{"compound": "mullite-type Al4Bi2O9", "system": "uniaxial strain ε = +2% along [010]", "method": "DFT (PBE)", "lattice constant a [Å]": 7.742, "lattice constant b [Å]": 8.407, "lattice constant c [Å]": 5.746, "density [g/cm³]": 5.949, "mean distance to the nearest neighbour [Å]": 1.872, "shortest distance from Bi to its first shell of neighbours [Å]": 2.177, "experiment": "Al4Bi2O9 (Pbam): a = 7.722, b = 8.112, c = 5.703 Å (diffraction, on the paper's own axes); unstrained Al4Bi2O9 (Pbam): density = 6.12 g/cm³"}
{"compound": "BiNiCuAg", "space_group": "F-43m", "system": "with the lattice vectors of AgCuNiSn", "method": "DFT-LDA", "net moment [μB per atom]": 0.0}
{"compound": "GaInLa", "space_group": "P-6m2", "method": "DFT (PBEsol)", "energy of formation [eV per atom]": -0.6}
{"compound": "ordered In0.6Al0.4As", "space_group": "R3m", "system": "(0001) in-plane biaxial strain of +1%", "method": "r2SCAN meta-GGA", "calculated smallest direct gap [eV]": 0.687}
{"compound": "ordered Ta0.5Nb0.5C", "space_group": "P-6m2", "system": "with the lattice vectors of TaNbN2", "method": "TPSS", "density of states within about 0.2 eV of the Fermi level [states/eV per atom]": 0.791}
{"compound": "MoZrN2", "space_group": "P-6m2", "system": "under an applied pressure of 10 GPa", "method": "DFT (PBE)", "density of states within about 0.2 eV of the Fermi level [states/eV per atom]": 0.522, "mean Fermi velocity [10⁵ m/s]": 2.707}
{"compound": "ordered SnS0.75Se0.25", "system": "2D sheet, +0.75% in-plane biaxial strain", "method": "RPBE", "remark": "doubtful", "electron affinity [eV]": 3.1}
{"compound": "ordered Ga0.5Al0.5Bi", "space_group": "P-4m2", "method": "PET-OMAD-S (machine-learned potential)", "volume [Å³ per atom]": 32}
{"compound": "Al3Os2", "space_group": "I4/mmm", "method": "DFT (PBE)", "density of states within about 0.2 eV of the Fermi level [states/eV per atom]": 0.400, "Drude plasma energy (mean over directions) [eV]": 4.275, "Drude plasma energy (in the basal plane) [eV]": 4.948, "Drude plasma energy (along c) [eV]": 2.424, "resistivity times mean free path, ρλ (mean over directions) [10⁻¹⁶ Ω m²]": 15.71, "resistivity times mean free path, ρλ (in the basal plane) [10⁻¹⁶ Ω m²]": 12.04}
{"compound": "inverse spinel magnesium orthostannate", "space_group": "Imma", "system": "shear strain of +3% between the [010] and [001] directions", "method": "DFT (PBE)", "energy relative to the unstrained cell [meV/atom]": 3.176, "shear stress [GPa]": 2.842}
{"compound": "LaSb2", "space_group": "Cmce", "system": "+2.4% biaxial strain in the (001) plane", "method": "DFT (PBEsol)", "mean in-plane stress, positive in tension [GPa]": 2.448}
{"compound": "InB3N3As", "space_group": "Pmm2", "method": "HSE06@PBE", "calculated band gap [eV]": 1.6}
{"compound": "Ni6FeV", "space_group": "Fm-3m", "method": "DFT (PBE)", "remark": "doubtful", "density of states within about 0.2 eV of the Fermi level [states/eV per atom]": 0.684, "spin polarisation near the Fermi level [%]": 10.12}
{"compound": "Hf2La2O5Se2", "space_group": "I4/mmm", "system": "under an applied pressure of 4 GPa", "method": "DFT (PBEsol)", "calculated smallest direct gap [eV]": 1.608}
{"compound": "HfZrSe2Te2", "space_group": "P2/m", "system": "-1.2% uniaxial strain along [001]", "method": "rVV10", "volume [Å³ per atom]": 29}
{"compound": "CdBr2 (cadmium(II) bromide)", "system": "2D sheet, with the lattice vectors of HgBr2", "method": "r2SCAN meta-GGA", "remark": "doubtful", "hole mass (harmonic mean over directions) [m_e]": 1.552}
{"compound": "SnGeSi2O8", "space_group": "Cmmm", "system": "(001) in-plane biaxial strain of -0.8%", "method": "rigid-ion Morse (force field)", "volume [Å³ per atom]": 9}
{"compound": "Fe2OF3", "space_group": "Cmcm", "system": "biaxially strained by +1% in the (001) plane, cell otherwise fixed", "method": "LDA+U", "remark": "not the ground state; doubtful", "density of states within about 0.4 eV of the Fermi level [states/eV per atom]": 0.325, "spin polarisation near the Fermi level [%]": -100}
{"compound": "Al2NP", "space_group": "P3m1", "system": "+1% biaxial strain in the (0001) plane", "method": "PBEsol+D3(BJ)", "remark": "without LO-TO splitting", "top optical phonon [cm⁻¹]": 649}
{"compound": "Nb4Ir3P8", "space_group": "P-4m2", "method": "PET-OMat-S (machine-learned potential)", "lowest optical phonon at the zone centre (negative if imaginary) [cm⁻¹]": -127.7}
{"compound": "ZnCaO2", "space_group": "P-4m2", "system": "(001) in-plane biaxial strain of -0.75%", "method": "GLLB-SC", "calculated smallest direct gap [eV]": 3.851}
{"compound": "ZnBaOSe", "space_group": "Pm", "system": "(001) in-plane biaxial strain of +3%", "method": "DFT (PBE)", "remark": "doubtful", "hole mass (harmonic mean over directions) [m_e]": 0.719, "energy relative to the unstrained cell [meV/atom]": 7.232}
{"compound": "ordered W0.5Mo0.5Te2", "space_group": "P21/m", "method": "DFT-LDA", "remark": "doubtful: it includes the strain energy of another functional's geometry", "energy of formation [eV per atom]": -0.1}
{"compound": "FeSr2SeO6", "space_group": "Fm-3m", "system": "with the lattice vectors of Sr2FeSO6", "method": "DFT (PBEsol)", "remark": "doubtful", "density of states within about 0.2 eV of the Fermi level [states/eV per atom]": 0.209, "spin polarisation near the Fermi level [%]": -36.48}
{"compound": "CsLiMoO4 (lithium cesium molybdate)", "space_group": "I-4", "method": "DFT (PBE)", "energy of formation [eV per atom]": -2.2}
{"compound": "MoW2Si6", "space_group": "C222", "system": "(001) in-plane biaxial strain of +1%", "method": "DFT (PBEsol)", "lattice constant a [Å]": 4.619, "lattice constant b [Å]": 8.009, "lattice constant c [Å]": 6.549, "density [g/cm³]": 8.665, "mean distance to the nearest neighbour [Å]": 2.550, "shortest distance from W to its first shell of neighbours [Å]": 2.566}
{"compound": "InGaS2", "space_group": "P-6m2", "system": "+2.25% biaxial strain in the (0001) plane, other dimensions held", "method": "PBE+D3(BJ)", "mean distance to the nearest neighbour [Å]": 2.468, "shortest distance from Ga to its first shell of neighbours [Å]": 2.418, "longest distance from Ga to its first shell of neighbours [Å]": 2.467}
{"compound": "Cs4P2S5", "space_group": "Cm", "method": "PET-OMat-S (machine-learned potential)", "energy of formation [eV per atom]": -0.9}
{"compound": "MnPdPtCo", "space_group": "P4mm", "method": "MACE-MPA-0 (machine-learned potential)", "remark": "doubtful: it relaxed to a cell whose proportions differ from the given one's by over 8%", "energy of formation [eV per atom]": -0.1}
{"compound": "alpha-tungsten carbide", "system": "under an applied pressure of 10 GPa", "method": "DFT (PBEsol)", "density of states within about 0.2 eV of the Fermi level [states/eV per atom]": 0.145}
{"compound": "CaSrSb4O12", "space_group": "P-31m", "method": "MACE-MPA-0 (machine-learned potential)", "shear modulus (Hill average) [GPa]": 49.90, "Young's modulus (Hill average) [GPa]": 127.3, "elastic constant C11 [GPa]": 227.4, "elastic constant C12 [GPa]": 98.51, "elastic constant C13 [GPa]": 43.86, "elastic constant C33 [GPa]": 106.7}
{"compound": "ordered Hf0.75Zr0.25O2", "space_group": "P-4m2", "system": "(100) in-plane biaxial strain of -2%", "method": "r2SCAN meta-GGA", "energy relative to the unstrained cell [meV/atom]": 9.564, "mean in-plane stress, positive in tension [GPa]": -6.884}